Computed values

- Cr3Mn3Pt2 (P-6m2): WC density of states N(E) averaged over approximately E_F ± 0.2 eV 1.014 states/eV per atom
- monoclinic NbPt3S6Se2 (P2/m): PBE+D3(BJ) (remark: doubtful) density of states N(E) averaged over approximately E_F ± 0.4 eV 0.360 states/eV per atom
- CdSnSi2O7 (C2), -1.5% biaxial strain in the (001) plane: DFT-PBE conduction-band effective mass 0.36 m0
- rhombohedral Sn3Ge3N8 (R3): PET-MAD-S 1.6 (machine-learned potential) min. optical phonon freq. at Γ (imag. as negative) 98.76 cm-1
- Sb2Te3 (R-3m), at 6 GPa: PBE+D3(BJ) min. optical phonon freq. at Γ (imag. as negative) 64.64 cm-1
- ZrTi3O8 (C222), -1.5% uniaxial strain along [001]: DFT-PBEsol cell volume per atom 12.0 A^3/atom
- monoclinic tantalum niobium vanadium nitride (TaNbVN3) (Pm), biaxial ε_∥ = +2.4%, (100) plane: DFT-r2SCAN unit-cell edge length a 4.929 Å, lattice parameter b 2.963 Å, c-axis lattice parameter 8.636 Å, crystallographic density D_x 9.658 g/cm3, mean nearest-neighbor separation 2.173 Å, shortest Nb–neighbor distance in the first coordination shell 2.164 Å
- tetragonal Ti4Ir5Ni intermetallic (P4/mmm): DFT-PBE formation enthalpy -0.70 eV atom⁻¹
- orthorhombic tantalum pentoxide (Cmmm), biaxial ε_∥ = +2%, (100) plane: GW (G0W0@PBE) calculated direct gap E_g,dir 3.788 eV [experiment: unstrained Ta2O5 (Amm2): band gap 4.0 eV (powder, diffuse reflectance)]
- hexagonal cadmium zinc silicide (CdZnSi) (P-6m2): PET-MAD-S 1.6 (machine-learned potential) (remark: without LO-TO splitting) ω_max(Γ) 308 cm-1
- V6Ni16Si7 G-phase: DFT-PBE total magnetic moment per atom 0.24 μ_B/atom
- orthorhombic Ca3La3Sn2 intermetallic (Pmmm): rSCAN calculated E_g 0.00 eV
- SnCdO2 (Aem2): HSE06@PBE calculated E_g 1.49 eV
- CuAu-ordered AlInAs2 (P-4m2), uniaxial strain ε = +0.8% along [110]: DFT-PBEsol harmonic mean of the directional hole effective masses 0.106 m0, ΔE vs. the undeformed cell 0.294 meV per atom, uniaxial stress (tension positive) 0.479 GPa
- Ca2H2ClBr (P4mm): r²SCAN+D3(BJ) formation enthalpy -1.73 eV atom⁻¹
- cubic cesium tungsten selenide (CsW2Se6) (Fd-3m): AM05 (remark: doubtful: it includes the strain energy of another functional's geometry) formation enthalpy -0.20 eV atom⁻¹
- RuNbO4 (P21/c): DFT-r2SCAN formation enthalpy -2.08 eV atom⁻¹
- rhombohedral iron(III) bromide (R-3): rVV10 maximum site-projected spin moment 3.596 Bohr magnetons [experiment: ordered moment 4.9 μB (single crystal, for Fe, 4.8 K, single-crystal neutron diffraction)]
- Li4AgCuAs2 (R3m): DFT-r2SCAN conduction-band effective mass 0.04 m0
- cubic BaMoO3: PW91 density of states N(E) averaged over approximately E_F ± 0.2 eV 0.400 states/eV per atom
- Sr5Al9 (R-3m), +1% biaxial strain in the (0001) plane: DFT-PBE lattice strain Δd/d_0 of the (0001) planes -0.407 %
- cubic Al2SbAs (F-43m): DFT-PBEsol formation enthalpy -0.23 eV atom⁻¹
- SnGeSi (Imm2): DFT-r2SCAN unit-cell edge length a 4.126 Å, lattice parameter b 12.51 Å, c-axis lattice parameter 5.899 Å, crystallographic density D_x 4.787 g/cm3, mean nearest-neighbor separation 2.479 Å
- rhombohedral InAl2B2N5 (R3m): PET-OMat-S (machine-learned potential) min. optical phonon freq. at Γ (imag. as negative) 87.30 cm-1